According to v2-sregTM, LaAgZn₂ (#225) has a calculated bandgap energy of 0.0 eV.
In the lab, Ti2Co (Fd-3m) shows a volume of 12.70 Å³/atom (diffraction). According to DFT (PBEsol), Ti₂Co (#140) has an atomic volume of 14 Å³/atom.